DFT results

Formula & Space group & Functional & Mean atomic volume [A^3/atom] & expt. \\
\hline
SrBaO$_2$ & #123 & LDA & 18.4 & - \\
Al$_2$CuCo & #225 & r²SCAN+rVV10 & 12.0 & - \\
B1 AlN & - & rSCAN & 8.2 & AlN (P63mc): volume 10.43 Å³/atom (diffraction) \\
Ba2Zn4SiGe3O14 & Pm & PBEsol & 14.8 & - \\